formula	expt.	theory	remark	top optical phonon [cm⁻¹]
TiO2-B	TiO2 (C2/m): highest zone-centre phonon = 857 cm⁻¹ (nanostructure, Raman spectroscopy)	r2SCAN	without LO-TO splitting	852